Simulation summary

Calculations on LiHgGaF6 [P-31c, No. 163] with r2SCAN meta-GGA yield a calculated energy gap of 3.34 eV. In the lab, SmOCl (tetragonal layered, DyOCl-type, P4/nmm) shows an optical gap of 4.74 eV (powder, diffuse reflectance spectroscopy). Calculations on SmOCl [R-3m] with HSE06 hybrid DFT (remark: 4f levels left out) yield a calculated energy gap of 5.55 eV. Calculations on RbPd5TlTe2 [P4/mmm, No. 123] with r2SCAN meta-GGA yield an E_f of -0.51 eV/atom. Calculations on K2LuScS4 [P2/c, No. 13] with HSE06 hybrid DFT yield a calculated energy gap of 3.04 eV. Calculations on GeCl2 [C2/c] with rev-vdW-DF2 yield a ρ of 2.83 g/cm3. With r2SCAN meta-GGA, we obtain for ErNb3C4 [P2/c] an E_f of -0.63 eV/atom. Calculations on Al2CF2 [P-3m1, No. 164] with r2SCAN+D4 yield an energy above the lowest-energy combination of other phases of 284 meV atom⁻¹. With r2SCAN meta-GGA, we obtain for CsCuSnS3 [P2221, No. 17] a ρ of 4.47 g/cm3, an energy above the lowest-energy combination of other phases of 68 meV atom⁻¹ and a cohesive energy per atom of 3.51 eV/atom. With r2SCAN meta-GGA, we obtain for AuZn4Ga4 [I4/mmm, No. 139] an E_f of 0.05 eV/atom. With r2SCAN+rVV10, we obtain for RbCl3 [Pnma, No. 62] (remark: without LO-TO splitting) a highest Γ-point phonon frequency of 332 1/cm. With a learned potential, harmonic, on a structure that the potential relaxed and DFT didn't, we obtain for LaTc2Ga2B [P4/mmm, No. 123] (at: A) a lowest Γ-point optical phonon frequency from a machine-learned potential (negative if imaginary) of 118 1/cm, a MLIP highest zone-center phonon frequency without the non-analytical correction of 613 1/cm, a phonon ω_min over cell-doubling q (ML potential, < 0 if imaginary) of 76 1/cm, a most negative phonon frequency (MLIP, 0 if no imaginary modes) of 0 1/cm, a highest phonon wavenumber calculated with a machine-learning force field of 696 1/cm and an average phonon frequency from a machine-learning interatomic potential of 233 1/cm. Calculations on 4H-PbI2 with r2SCAN+rVV10 yield a binding energy of the lowest excitonic state corrected for screening by lattice polarisation of 0.0586 eV, a radius a_X of the lowest-lying exciton (lattice polarisation included) of 12.1 angstrom, a ħω_ph at 90% of cumulative ionic screening of 15 meV, a relative reduction in the lowest exciton's binding energy due to phonon screening of 49 % and an E_b(direct exciton)/ħω(highest polar phonons) of 3.85. With r2SCAN+D3, we obtain for tetragonal BiOCl a total magnetic moment per atom of 0.00 μ_B/atom. With r2SCAN meta-GGA, we obtain for YbHgSn [P63mc, No. 186] a mean atomic volume of 25.7 Å^3/atom. With r2SCAN meta-GGA, we obtain for K2LiCaAu [P21/m, No. 11] a 1/α at 30.4 nm (TDDFT) of 33.9 nm, a 1/α at 58.4 nm (TDDFT) of 33.9 nm, a TD-DFT reflectivity R at λ = 30.4 nm of 0.38 % and a TD-DFT reflectivity R at λ = 58.4 nm of 0.60 %. Calculations on Li2HgPb [Fm-3m] with PBEsol with the coupling to phonons yield a γ of 5.54 mJ/(mol K²). With r2SCAN+rVV10, we obtain for NaGeP [R3m, No. 160] a min. optical phonon freq. of 115 1/cm, a frequency of the highest optical mode at the Γ point (LO–TO splitting included) of 379 1/cm and a ν(Na) for oscillation in unison with its own images of 138 1/cm. With HSE06 hybrid DFT, we obtain for Ga3AsTe2Br2 [P3m1] a calculated smallest direct gap of 1.65 eV. In the lab, BiAsO4 (phase not stated) shows a formation enthalpy of -795.21 kJ/mol (298.15 K). With r2SCAN meta-GGA, we obtain for BiAsO4 [I41/amd, No. 141] an E_f of -1.41 eV/atom. With r2SCAN meta-GGA, we obtain for SrAu2Al2 [I4/mmm] a total magnetic moment per atom of 0.00 μ_B/atom. With r2SCAN meta-GGA, we obtain for TlMnF3 [Pm-3m] a mean atomic volume of 15.1 Å^3/atom. With r2SCAN+rVV10, averaged at 300 K, we obtain for elpasolite Cs2KScCl6 [Fm-3m, No. 225] a ⟨m_h*⟩ of 3.00 m_0. With HSE06 hybrid DFT, we obtain for RbLiCoH5 [Pmmm] a calculated energy gap of 2.34 eV. With r2SCAN, from the optical spectrum, we obtain for LiMgPt2Sb2 [I-42d, No. 122] a free-carrier plasma energy of 6.24 eV.